Calculated properties

* ScVN2 (P6_3/mmc): r2SCAN mean atomic volume 9.7 Å^3/atom
* LaPd2Al2 (I4/mmm): r2SCAN formation energy from the elements -0.83 eV per atom
* ScPdSn (P-62c): PBEsol, quasi-harmonic to first order linear thermal expansivity α averaged from 300 K to 1000 K using the PBEsol functional 12.3 10⁻⁶/K, direction-averaged linear CTE at 300 K from PBEsol 11.8 10⁻⁶/K, Grüneisen γ (PBEsol, 300 K) 1.89, PBEsol thermal pressure coefficient at 300 K 3.97 MPa/K
* BiCuS2 (Pnma): r²SCAN+D4 formation energy from the elements -0.37 eV per atom; vs expt.: formation enthalpy = -138.2 kJ/mol (298 K, EMF)
* Pb2AlTaO6 (Fm-3m): r2SCAN electronic dielectric constant 5.88, min ω_opt(Γ) 12 1/cm, ω_max(Γ) with LO–TO splitting 832 1/cm
* NaLiTiSe3 (Cm): r2SCAN computed bandgap 1.22 eV
* Li3CuZn2Te3Se (Cmc2_1): HSE06 net spin moment 0.00 μB per atom
* vacancy-ordered double perovskite cesium tellurium chloride: LDA attenuation length at a wavelength of 30.4 nm from time-dependent DFT 85.9 nm, attenuation length at a wavelength of 58.4 nm from time-dependent DFT 12.2 nm, reflectivity at 30.4 nm (TDDFT) 0.27 %, reflectivity at 58.4 nm (TDDFT) 10.9 %, α⁻¹(30.4 nm)/α⁻¹(58.4 nm) 7.0
* SrNiSi3 (I4mm): PBEsol electron-phonon resistivity at 300 K 17.8 micro-ohm cm
* MgMn3S4 (Pm-3m): r2SCAN formation energy from the elements -1.23 eV per atom
* Na3Y2Rh9O18 (C2/m): r2SCAN net spin moment 0.00 μB per atom
* Rb2NiF5 (P4/mmm): r²SCAN+U bulk modulus K 28 GPa
* rock salt lanthanum phosphide: HSE06 computed minimum direct band gap 0.49 eV
* NaAlGe (P4/nmm): r²SCAN+rVV10 net spin moment 0.00 μB per atom
* chromium sulfide bromide (Pmmn): r²SCAN+rVV10 formation energy from the elements -1.07 eV per atom
* tin(II) iodide (Pnma): r²SCAN+rVV10 formation energy from the elements -0.52 eV per atom; vs expt.: SnI2 (C2/m): formation enthalpy = -143.5 kJ/mol, or -0.4958 eV/atom (298 K)
* BiSbS2I2 (Pmn2_1): r²SCAN, of the electrons alone n_max − n_min 0.791, refractive index n 2.979
* RbSnCl2F (Cmcm): r²SCAN+rVV10 maximum phonon frequency ω_max at the Gamma point (no NAC) 265 1/cm
* CaPtGe (P6_3/mmc): PBEsol net spin moment 0.00 μB per atom
* RaAuH2 (I4/mcm): PBEsol electron-phonon resistivity at 300 K 34.5 micro-ohm cm
* Nb3AuB4 (P-6m2): linear response in PBEsol electron-phonon mass enhancement parameter λ 0.61
* KHg3 (Pm-3m): r2SCAN computed bandgap 0.00 eV; vs expt.: KHg3 (phase not stated): band gap = 0 eV (a metal, no gap)
* BaSr2Ca (Fm-3m): PBEsol with the coupling to phonons electronic heat capacity coefficient γel 7.37 mJ/(mol K²)
* CsTl4Pb3 (R-3m): r2SCAN formation energy from the elements -0.04 eV per atom
* CoAlV2O8 (Cm): HSE06 computed bandgap 2.86 eV
* CrVO4-type indium phosphate (Cmcm): an independent-particle absorption spectrum (r²SCAN, shifted to G0W0's gap) νd 81.1, variation of the optical absorption onset with polarisation 0.60 eV, photovoltaic efficiency limit for an absorber thickness of 500 nm 0.0 %, α at λ = 315 nm 0.00 per μm, double refraction for 315 nm light 0.047, optical constant n at 315 nm 1.71; vs expt.: refractive index = 1.618 (orthorhombic, middle principal value)
* KNi2CoO6 (Cmcm): r²SCAN+U orientation-averaged κph at 300 K with all elements monoisotopic (Boltzmann transport, r2SCAN with a Hubbard U correction) 38.72 W m⁻¹ K⁻¹
* gallium(III) sulfide (Imm2): r2SCAN mean atomic volume 22.0 Å^3/atom; vs expt.: Ga2S3 (Cc): volume = 21.34 Å³/atom (294 K, diffraction)
* GeNF (Pca2_1): the Bethe-Salpeter equation (on r²SCAN's bands) Eb^BSE (lowest singlet exciton) 0.456 eV, energy offset ΔE of the lowest optically bright exciton from the lowest singlet state 0.000 meV, total oscillator strength density of the lowest-lying bright exciton 0.44 per nm³, exciton singlet–triplet splitting 230.7 meV
* NaSrCu2P2 (P-6m2): r2SCAN net spin moment 0.00 μB per atom
* Be2AlB4 (Immm): r2SCAN mean atomic volume 7.8 Å^3/atom
* Ni2In-type barium hydride: a calculation of masses (PBEsol's bands fitted to HSE06's, with spin-orbit coupling) assured Nv*K* for holes (HSE06) 1.2, assured hole density-of-states effective mass (HSE06) 0.38 mₑ